Simulation summary

r2SCAN+rVV10 gives hexagonal tungsten disulfide a hole effective mass (harmonic mean over directions) of 0.656 m0. When WS2 (single layer, P63/mmc) is measured, the hole mass is 0.4 m_e (monolayer, film, 110 K, ARPES). GLLB-SC gives GaBP2 (P3m1, trigonal) (-1.6% biaxial strain parallel to (0001)) a hole effective mass (harmonic mean over directions) of 0.334 m0.